Simulation summary

Sn3S2Se in Immm | PET-OMat-S (machine-learned potential) | formation enthalpy -0.42 eV per atom
HfTiC in R3m, +1% (0001) biaxial strain | LDA | average DOS within approximately ±0.2 eV of the Fermi level 0.607 states/eV per atom | Fermi velocity averaged over the Fermi surface 3.168 10⁵ m/s
La2SSe2 in P-6m2, -0.5% (10-10) biaxial strain | HSE06@PBE | calculated minimum vertical band gap 2.633 eV
Tm5Co2Bi in I4/mcm | PBE | volume 24.2 Å^3/atom
wurtzite InP in P6_3mc, at 1 gigapascals | PBE | a-axis lattice constant 4.184 Å | cell length c 6.866 Å | ρ_calc 4.653 g/cm^3 | average nearest-neighbor distance 2.564 Å | smallest first-neighbour distance of indium 2.564 Å | longest In bond length in the first coordination shell 2.572 Å; vs observed: InP (P63mc): a = 4.142, c = 6.801 Å (nanostructure, X-ray diffraction); InP (zincblende, F-43m) at ambient pressure: density = 4.78 g/cm³
B1 AlN | PBE (remark: without LO-TO splitting) | ω_max(Γ) 441 cm-1; vs observed: AlN (F-43m): highest zone-centre phonon = 646 cm⁻¹ (film, infrared spectroscopic ellipsometry)
simple cubic Sb, at 1 gigapascals | PET-OMat-S (machine-learned potential) | volume 29.1 Å^3/atom; vs observed: Sb (Pm-3m) at ambient pressure: volume = 31.55 Å³/atom (diffraction)
TiTaC2 in R-3m, on the lattice of ScTaC2 | WC | calculated energy band gap 0.00 eV
RuBi2 in Pnnm, with the lattice vectors of RuSb2 | r2SCAN | average DOS within approximately ±0.2 eV of the Fermi level 0.095 states/eV per atom | G_H 78.65 GPa | isotropic Young's modulus in the Voigt–Reuss–Hill (VRH) scheme 205.4 GPa | isotropic Poisson ratio (VRH) 0.306 | longitudinal sound speed in the polycrystalline material 4.584 km s⁻¹ | isotropic aggregate V_S 2.425 km s⁻¹
Sn3Se2O4 in C2 | MACE-MPA-0 (machine-learned potential) | volume 24.9 Å^3/atom
Sn4Ge3Si5 in Cm, at 2 gigapascals | PBE | volume 26.9 Å^3/atom
Zr2GeSiO8 in P-4m2, +1.5% (100) biaxial strain | LDA | effective mass of electrons 0.72 m0
wurtzite HgTe, Cmc2₁ starting structure | Stillinger-Weber (force field) | single-crystal elastic constant C44 13.02 GPa | energy relative to wurtzite 0.00 meV/atom | isotropic Poisson ratio (VRH) 0.347 | longitudinal sound speed in the polycrystalline material 2.759 km s⁻¹ | isotropic aggregate V_S 1.336 km s⁻¹ | elastic-constant Debye temperature T_D 138.4 K; vs observed: HgTe (F-43m): Poisson's ratio = 0.344 (isotropic average of measured elastic constants), longitudinal speed of sound = 2.76 km/s (298 K), Debye temperature = 141.5 K
Ta2O5 in C2/m | PBE (remark: doubtful) | effective mass of electrons 0.41 m0
LaYNb2O8 in C2 | MACE-MPA-0 (machine-learned potential) | G_H 47.63 GPa | isotropic Young's modulus in the Voigt–Reuss–Hill (VRH) scheme 126.3 GPa
SnC in P6_3mc | PBE | calculated minimum vertical band gap 0.708 eV
GeSi3 in P2/m, +2.4% (001) biaxial strain | GFN1-xTB (tight binding) | volume 23.3 Å^3/atom
Ag2TlSe2 in I4/mmm | r2SCAN | a-axis lattice constant 4.117 Å | cell length c 14.50 Å | ρ_calc 7.812 g/cm^3 | average nearest-neighbor distance 2.856 Å
Ni4SiGe3 in Pm, +3% biaxial strain in the (010) plane | PBE (remark: doubtful) | E(ε) − E(0) 7.605 meV/atom
Al7N2P3As2 in Imm2, +1% uniaxial strain along [001] | PBEsol | volume 17.6 Å^3/atom
Ti3Ta3Al2C4 in P3m1, -1% (10-10) biaxial strain | LDA | average DOS within approximately ±0.4 eV of the Fermi level 0.313 states/eV per atom
TiSi in Cmmm | LDA | average DOS within approximately ±0.2 eV of the Fermi level 0.550 states/eV per atom | Fermi velocity averaged over the Fermi surface 4.514 10⁵ m/s
Na2OsO4 in P-62m, -3.6% (0001) biaxial strain | PBE | a-axis lattice constant 9.347 Å | cell length c 3.239 Å | ρ_calc 6.103 g/cm^3 | average nearest-neighbor distance 2.025 Å | smallest first-neighbour distance of sodium 2.238 Å | longest Na bond length in the first coordination shell 2.726 Å; vs observed: unstrained Na2OsO4 (hexagonal, P-62m): a = 9.613, c = 3.157 Å (powder, 300 K, synchrotron XRD)
YScAl2N4 in P2/m | SevenNet-l3i5 (machine-learned potential) (remark: without LO-TO splitting) | ω_max(Γ) 716 cm-1
MgZnGeSe4 in C2/m | PBE | volume 24.4 Å^3/atom
SrSi2 in P-3m1 | PBE | single-crystal elastic constant C33 68.39 GPa | single-crystal elastic constant C44 41.96 GPa | isotropic Poisson ratio (VRH) 0.246 | longitudinal sound speed in the polycrystalline material 5.440 km s⁻¹ | isotropic aggregate V_S 3.157 km s⁻¹ | elastic-constant Debye temperature T_D 363.5 K; vs observed: SrSi2 (P4332): Debye temperature = 380 K (polycrystal, from elastic constants, quoted from Hashimoto et al.)
V4AlC3 MAX phase in P63/mmc, +4.5% biaxial strain in the (0001) plane | PW91 | calculated energy band gap 0.00 eV
zinc-blende CdTe, -2.4% uniaxial strain parallel to [110] | GLLB-SC | calculated minimum vertical band gap 1.222 eV; vs observed: unstrained CdTe (F-43m): band gap = 1.44 eV (298 K)
Ge2ZrTiO6 in P4/mmm | r2SCAN | a-axis lattice constant 4.011 Å | cell length c 7.930 Å | ρ_calc 4.951 g/cm^3 | average nearest-neighbor distance 2.103 Å
Y2ScAlO6 in P4/mmm | PBEsol | volume 11.2 Å^3/atom
FeCoPtNi in Pmmm, -0.8% uniaxial strain parallel to [001] | PBEsol (remark: doubtful) | Fermi velocity averaged over the Fermi surface 3.407 10⁵ m/s | σ (uniaxial, tension positive) -1.770 GPa
TiBiFe2O6 in R3 | CHGNet 0.3.0 (machine-learned potential) | single-crystal elastic constant C44 29.15 GPa | isotropic Poisson ratio (VRH) 0.360 | longitudinal sound speed in the polycrystalline material 4.954 km s⁻¹ | isotropic aggregate V_S 2.316 km s⁻¹ | elastic-constant Debye temperature T_D 337.8 K